First-principles data

GaAlPAs in R3m was studied in GGA-PBEsol, where its effective mass of electrons equals 0.12 m_0.
Zr₂Nb₂Si₃Ge in Pm was studied in PET-MAD-S 1.6 (machine-learned potential), where its shear modulus (VRH average) equals 90.07 GPa, its Young's modulus (Voigt–Reuss–Hill average) equals 225.6 GPa, its VRH Poisson's ratio equals 0.252, its speed of sound (longitudinal, polycrystalline) equals 6.444 km/s, its aggregate shear-wave velocity VS equals 3.709 km/s and its elastic-constant Debye temperature TD equals 480.3 K.
Within SCAN, delta-AuSn in P6₃/mmc is found to have a DOS near EF (about ±0.2 eV) of 0.306 states/eV per atom and a mean magnitude of the group velocity on the Fermi surface of 11.67 10⁵ m/s.
Within GGA-PBEsol, Al₂Ga₂PSb₃ in Amm2 is found to have a longest center-to-vertex distance in the P coordination polyhedron of 2.487 Å.
A sheet of InSbSeTe2 was studied in GGA-PBEsol (remark: doubtful), where its E_vac − E_VBM equals 4.64 eV.
Within MACE-MPA-0 (machine-learned potential), In₄P₃N in P4̄3m (-1.6% biaxial strain in the (001) plane) is found to have an atomic volume of 23.1 Å³ per atom.
Co₃Pt₂Ni₃ in P4̄m2 (+0.8% biaxial strain in the (001) plane) was studied in SevenNet-l3i5 (machine-learned potential), where its atomic volume equals 12.2 Å³ per atom.
NbZrCN in R3m (on the lattice of HfZrCN) was studied in GGA-PBEsol, where its DOS near EF (about ±0.2 eV) equals 0.349 states/eV per atom and its mean magnitude of the group velocity on the Fermi surface equals 6.432 10⁵ m/s.
Hf2TaC3 in P-3m1 was studied in SevenNet-l3i5 (machine-learned potential), where its atomic volume equals 12.1 Å³ per atom.
Within GGA-PBEsol, Li2SrTa2O7 in I4/mmm is found to have an atomic volume of 11.8 Å³ per atom. When Li2SrTa2O7 (I4/mmm) is measured, the volume is 11.83 Å³/atom (diffraction).
GeSi₂O₆ in C222 (at 6 GPa) was studied in GGA-PBE, where its lattice constant a equals 5.093 Å, its cell parameter along the b axis equals 8.856 Å, its c equals 5.655 Å, its volumetric mass density equals 2.927 g/cm^3, its ⟨dNN⟩ equals 1.621 Å and its relative volume change equals -4.854 %.
Mn4SiO7 in P63 was studied in PBE+U, where its lattice constant a equals 8.134 Å and its c equals 4.936 Å.